1. CrMnAl (No. 107): MS1 N(E) within ~0.2 eV of E$_{F}$ 0.551 states/eV per atom, average electron speed at the Fermi level 3.211 10⁵ m/s
2. Ir$_{2}$ZnGa (No. 123), (110) surface plane, 12.7 Å film: vdW-DF-C09 (remark: doubtful: it includes the strain energy of another functional's geometry) γ$_{surf}$ 2.49 J/m^2
3. Y3Sc2AlN6 (C2/m), neutral Y vacancy (site 1 of 2), 36-atom cell, from the pure elements: hybrid DFT (HSE06) (remark: doubtful: it includes the strain energy of another functional's geometry) formation energy 9.29 eV
4. LaPt$_{2}$Al$_{3}$ (No. 191): TM N(E) within ~0.4 eV of E$_{F}$ 0.524 states/eV per atom
5. pyrite-type PdN2 (Pa-3), Cu substituting for Pd, 1 in 16: DFT (r2SCAN) length of lattice vector a 5.011 Å, average distance from the impurity site to the 6 nearest atoms 2.172 Å, relative change in volume per atom -0.339 %
6. Ag$_{2}$PdO$_{2}$ (No. 12), (110) surface plane, 5.6 Å film: DFT (LDA) E$_{vac}$ − E$_{VBM}$ 5.75 eV
7. Cd$_{2}$Zn$_{3}$S$_{4}$Se (No. 44), (100) surface plane, 5.9 Å film: HISS E$_{vac}$ − E$_{CBM}$ 3.47 eV
8. MgZn$_{2}$O$_{3}$ (No. 164), (10$\bar{1}$0) surface plane, 10.4 Å film: HSE12 calculated smallest direct gap 1.782 eV; vs measured: MgZn2O3 (alloy, P63mc): band gap 3.99 eV (film, optical transmission)